At the r2SCAN meta-GGA level, orthorhombic Sc2TiN (#71) shows a volume per atom of 17 Å³ per atom.

According to r2SCAN+rVV10, cubic Zr3Pt3Sb4 (#220) has a volume per atom of 21 Å³ per atom.

According to HSE06 hybrid DFT, Na8Tl7Ni8GaF48 (P312) has a volume per atom of 14 Å³ per atom.

According to r2SCAN meta-GGA, orthorhombic Rb2SiAs2 (#72) has a volume per atom of 32 Å³ per atom.

At the r2SCAN meta-GGA level, tetragonal Mo2CrB2 (#127) shows a volume per atom of 11 Å³ per atom.

At the DFT (PBEsol) level, alpha-YbAlB4 shows a volume per atom of 10 Å³ per atom. When it is measured, the volume is 9.93 Å³/atom (298 K, diffraction).

At the r2SCAN meta-GGA level, orthorhombic Tb2FeCo2 (#64) shows a volume per atom of 18 Å³ per atom.

According to r2SCAN meta-GGA, orthorhombic U3Ni4Si4 (#71) has a volume per atom of 17 Å³ per atom.

According to r2SCAN+rVV10, orthorhombic Ti2AlSi3 (#38) has a volume per atom of 14 Å³ per atom.

At the r2SCAN meta-GGA level, Nb3SbTe3 (P63/m) shows a volume per atom of 26 Å³ per atom.

At the HSE06 hybrid DFT level, Y2Se3 (Ia-3) shows a volume per atom of 29 Å³ per atom.

According to HSE06 hybrid DFT, monoclinic TiV2O6 (#8) has a volume per atom of 11 Å³ per atom.